Calculated properties

Within GGA-PBE, MoTi in Cmmm is found to have an atomic volume of 16 Å³ per atom. Sn₃Te₈Zr in P-3m1 was studied in rVV10, where its density of states within about 0.4 eV of the Fermi energy equals 0.604 states/eV per atom. Within PET-OMat-S (machine-learned potential), AgAlCl₄ in P-42c is found to have a G_H of 2.44 GPa, a Young's modulus E in the Hill approximation of 6.61 GPa, a second-order elastic constant C11 of 10.12 GPa, a second-order elastic constant C12 of 3.84 GPa, a second-order elastic constant C13 of 8.00 GPa and a second-order elastic constant C33 of 13.92 GPa. Al2PSb in R3m (-1% biaxial strain in the (0001) plane) was studied in PET-OMat-S (machine-learned potential), where its strain energy per atom equals 1.881 meV atom⁻¹ and its average in-plane stress (tensile positive) equals -1.207 GPa. HfO₆Zn₂Zr in P4/mmm was studied in SevenNet-l3i5 (machine-learned potential), where its atomic volume equals 14 Å³ per atom. Within GGA-PBE, Cu₂O in Pn-3m (biaxially strained by +0.8% in the (110) plane) (remark: without LO-TO splitting) is found to have a highest-frequency Γ mode without LO–TO splitting of 610 cm^-1. Experimentally, unstrained Cu2O (Pn-3m) has a highest zone-centre phonon of 79 meV (Γ4- (Γ15-) mode). Within GGA-PBE, SiTi in Cmmm (-0.8% [001] uniaxial strain) (remark: without LO-TO splitting) is found to have a highest-frequency Γ mode without LO–TO splitting of 358 cm^-1. Within PBE+U, Tb2MnVO6 in P21/c is found to have an atomic volume of 12 Å³ per atom. Within vdW-DF-cx, Ge₂MgO₆Sn₃ in P4mm (remark: doubtful: it includes the strain energy of another functional's geometry) is found to have a formation enthalpy of -1.5 eV/atom. Co₃NiSi₈ in R-3m (ε_biax = -3% in the (0001) plane, all other strains zero) was studied in GGA-PBEsol, where its density of states within about 0.4 eV of the Fermi energy equals 0.244 states/eV per atom, its strain energy per atom equals 34.46 meV atom⁻¹ and its average in-plane stress (tensile positive) equals -15.59 GPa. Within GGA-PBEsol, anatase (O₂Ti) (+1.2% [001] uniaxial strain) is found to have an atomic volume of 11 Å³ per atom. When unstrained O2Ti (I41/amd) is measured, the volume is 11.36 Å³/atom (diffraction). 2H-WSe2 in P63/mmc was studied in HSE, where its calculated electronic band gap equals 1.3 eV. Experimentally, it has a band gap of 1.2 eV (2H, bulk, indirect). Al₂As₆Ga₃In in P3m1 (biaxially strained by -1% in the (11-20) plane) was studied in GGA-PBEsol, where its atomic volume equals 23 Å³ per atom. Within HSE06@PBE, Mo2SeTe3 in P3m1 (+1.5% biaxial strain in the (0001) plane, other dimensions held) is found to have a calculated electronic band gap of 0.9 eV. NTi in Fm-3m (fixed ZrN cell) was studied in GGA-PBE, where its second-order elastic constant C44 equals 121.9 GPa, its Poisson's ratio (Hill) equals 0.141, its longitudinal wave velocity of the polycrystalline aggregate equals 6.607 km/s, its shear sound speed (polycrystalline) equals 4.270 km/s and its Debye temperature from elastic wave velocities equals 607.0 K. Experimentally, unstrained NTi (cubic, Fm-3m) has a Poisson's ratio of 0.19. Experimentally, unstrained NTi (rock-salt (B1), Fm-3m) has a Debye temperature of 636 K. Within LDA, CdSi₂ in R-3m is found to have a calculated electronic band gap of 0.0 eV. Within GGA-PBEsol, Ti8Mo4CN3 in P-3m1 (at 12 GPa) is found to have a density of states within about 0.4 eV of the Fermi energy of 0.816 states/eV per atom. Within LDA, ordered Zr₀.₂₅Ti₀.₇₅O₂ in P-4m2 (P = 16 GPa) is found to have a calculated electronic band gap of 1.9 eV. ordered Sc₀.₇₅Al₀.₂₅N in R-3m (-2% [11-20] uniaxial strain) was studied in GGA-PBEsol, where its strain energy per atom equals 5.405 meV atom⁻¹ and its longitudinal stress in uniaxial tension (+) or compression (−) equals -8.219 GPa. Within PET-OMat-S (machine-learned potential), GeO₈SiSn₂ in P-4m2 is found to have a lowest Γ-point phonon frequency excluding acoustic modes (imaginary reported as negative) of -146.5 cm^-1. InNaO₂ in R-3m (+2% [11-20] uniaxial strain) was studied in LAK, where its m_e* equals 0.30 mₑ. CSi₇ in I-42m was studied in GFN1-xTB (tight binding), where its G_H equals 56.44 GPa, its Young's modulus E in the Hill approximation equals 144.3 GPa, its second-order elastic constant C11 equals 161.2 GPa, its second-order elastic constant C12 equals 81.64 GPa and its second-order elastic constant C13 equals 82.56 GPa. Within GGA-PBE, W in Im-3m is found to have a density of states within about 0.2 eV of the Fermi energy of 0.454 states/eV per atom, an average electron speed at the Fermi level of 8.259 10⁵ m/s, a G_H of 151.8 GPa, a Young's modulus E in the Hill approximation of 391.0 GPa, a second-order elastic constant C11 of 520.8 GPa and a second-order elastic constant C12 of 199.7 GPa. When W (Im-3m) is measured, the shear modulus is 160.6 GPa (293 K), the Young's modulus is 415 GPa (polycrystal, annealed, 99.5 wt% W), the C11 is 523 GPa (cubic, single crystal, 298 K, adiabatic) and the C12 is 205.8 GPa (single crystal, 293 K, ultrasonic). Within PET-MAD-S 1.6 (machine-learned potential), InSc3Al2N6 in Cm is found to have a formation enthalpy of -1.5 eV/atom. ordered Hf₀.₂Zr₀.₈O₂ in I4/m (biaxially strained by +1.5% in the (100) plane) was studied in GGA-PBE, where its strain energy per atom equals 7.069 meV atom⁻¹ and its average in-plane stress (tensile positive) equals 6.649 GPa. AlAsGa₃P₃ in Cm was studied in MACE-MPA-0 (machine-learned potential), where its atomic volume equals 21 Å³ per atom. Within GGA-PBEsol, cubic perovskite CsCdF3 in Pm-3m (-1% biaxial strain in the (001) plane) is found to have a D_calc of 5.742 g cm⁻³, an avg. NN distance r_NN of 2.397 Å, a shortest center-to-vertex distance in the Cs coordination polyhedron of 3.120 Å, a distance from Cs to its farthest first-shell neighbor of 3.148 Å and a strain along the (001) plane normal of 0.725 %. In experiments on unstrained CsCdF3 (perovskite (cubic), Pm-3m), the density is 5.639 g/cm³ (298 K, X-ray). Within PBE+D3(BJ), SSeW in P-3m1 is found to have an atomic volume of 19 Å³ per atom. AlGa₂Sb₃ in Cm was studied in PET-OMat-S (machine-learned potential), where its formation enthalpy equals -0.1 eV/atom. ordered Al₀.₅In₀.₅N in P-4m2 was studied in PW91, where its reciprocal of the direction-averaged inverse hole effective mass equals 0.327 mₑ. Mo3WSe8 in Imm2 (+3.6% biaxial strain in the (010) plane) was studied in GFN1-xTB (tight binding), where its calculated minimum vertical band gap equals 0.933 eV. Ge₂HfO₆Zr in P4/mmm was studied in LAK (remark: doubtful), where its m_e* equals 0.31 mₑ.